At the GW (G₀W₀@PBE) level, monoclinic HfO$_2$ [P2$_1$/c, monoclinic] shows a calculated smallest direct gap of 5.642 eV. Measurements on it find a smallest direct gap of 5.61 eV (monoclinic, powder, 300 K, diffuse reflectance). According to HSE06@PBE, AlBAs$_2$ [Pmm2, orthorhombic] has a calculated smallest direct gap of 0.976 eV. According to GW (G₀W₀@PBE), Ba$_2$ZrTiO$_6$ [Fm$\bar{3}$m, cubic] (+1.5% biaxial strain in the (001) plane) has a calculated smallest direct gap of 3.653 eV. At the PBE level, β-SrBr$_2$ [Fm$\bar{3}$m, cubic] shows a calculated smallest direct gap of 4.530 eV.